Simulation summary

We ran PBE on Mn3Si (Pm-3m) and found that its volume is 11.6 Å³/atom. In experiments on Mn3Si (Fm-3m), the volume is 11.67 Å³/atom (diffraction).

We ran GFN1-xTB (tight binding) on CuAgBr2 (R3m) and found that its volume is 27.7 Å³/atom.

We ran r2SCAN on Co (Fm-3m) and found that its volume is 10.9 Å³/atom. In the lab, it shows a volume of 11.13 Å³/atom (291 K, diffraction).

When Sc5YN6 (P2/m) is calculated with PET-MAD-S 1.6 (machine-learned potential), the volume is 11.8 Å³/atom.